MnF₃ in P4/m was studied in r2SCAN+U, where its calculated energy gap equals 0.17 eV. La₃SiO₂N₃ in Fmm2 was studied in r2SCAN meta-GGA, where its stiffness matrix element C11 equals 225 GPa, its stiffness matrix element C12 equals 110 GPa, its stiffness matrix element C13 equals 85.2 GPa, its stiffness matrix element C22 equals 253 GPa, its stiffness matrix element C23 equals 101 GPa and its stiffness matrix element C33 equals 223 GPa. Within r2SCAN+U, Pb3FeF9·H2O in P-1 is found to have a magnetization M of 0.00 μB per atom. Within r2SCAN meta-GGA, SrAu in Cmcm is found to have a λ_dip (reflectance) of 500 nm and a reflectance R(λ_dip) of 31 %. Within r2SCAN meta-GGA, MgVRh in P4/nmm is found to have a shear modulus of 62.1 GPa, an elastic modulus of 154 GPa, a lateral contraction ratio ν of 0.24, a density ρ of 6.40 g cm⁻³, a bulk modulus B of 83.5 GPa and a universal anisotropy index A^U of 1.9. KLiWO₄·H₂O in Pbca was studied in r2SCAN meta-GGA, where its mean atomic volume equals 13.1 Å³ per atom. In the lab, it shows a volume of 13.34 Å³/atom (293 K, diffraction). Within r2SCAN meta-GGA, Li2PtGa2 in R-3m is found to have a width of the photon-energy range with hyperbolic dispersion of 0.00 eV and an absorptive part ε2 of the interband dielectric function averaged from 800 to 2500 nm of 16. Within r2SCAN meta-GGA, Zr2Co2Al in P4/mbm is found to have an ε2^inter(0.5 eV) of 79, an ε2^inter(0.75 eV) of 52, an ε2^inter(1 eV) of 35, an ε2^inter(1.25 eV) of 30, an ε2^inter(1.5 eV) of 32 and an ε2^inter(2 eV) of 25. K₂Br₃F₆ in C2/c was studied in r2SCAN meta-GGA, where its EFG Vzz (K) equals -1.85 ×10²¹ V/m², its ηQ(K) equals 0.59, its K NQCC (absolute value) equals 2.70 MHz and its highest pure quadrupole resonance frequency of potassium equals 1.43 MHz. YCo₂As₂ in P4/nmm was studied in r2SCAN meta-GGA, where its lightness in the CIE L*a*b* color space equals 74, its CIELAB red-green coordinate a* equals -2, its CIELAB b* (+ yellow, − blue) equals 7 and its CIELAB chroma equals 8. Within r2SCAN meta-GGA, Ca2Al7 in R-3m is found to have a lightness in the CIE L*a*b* color space of 86, a CIELAB red-green coordinate a* of 0.00, a CIELAB b* (+ yellow, − blue) of 0.00 and a CIELAB chroma of 0.00. Within r2SCAN meta-GGA, LaYIr4Si4 in P4/mmm is found to have an unscreened Drude plasma frequency ħω_p of 3.95 eV, a lowest principal unscreened plasma frequency of 3.50 eV, a lowest bulk plasmon energy of 16.57 eV, a solar-weighted absorptance of an optically thick sample of 49 %, a T_vis of a 10 nm film of 32 % and a width of the photon-energy range with hyperbolic dispersion of 0.00 eV. Within r2SCAN meta-GGA, Ti₂NiRu in P4/mmm is found to have an absorptive part ε2 of the interband dielectric function averaged from 800 to 2500 nm of 35. Ba₆RhCuAu₂ in R3 was studied in r2SCAN meta-GGA, where its barium 5d density of states at the Fermi energy per eV per barium atom equals 0.54, its rhodium 4d density of states at the Fermi energy per eV per rhodium atom equals 0.13, its copper 3d density of states at the Fermi energy per eV per copper atom equals 0.022 and its gold 5d density of states at the Fermi energy per eV per gold atom equals 0.016. Within r2SCAN+rVV10, C₂H₁₂FeN₁₀O₆ in P-1 is found to have a mean atomic volume of 8.9 Å³ per atom. As measured, it has a volume of 9.81 Å³/atom (273 K, diffraction). Within r2SCAN meta-GGA, V₄GaSiC₂ in P-6m2 is found to have a ρ × λ (worst axis) of 55.4 ×10⁻¹⁶ Ω m².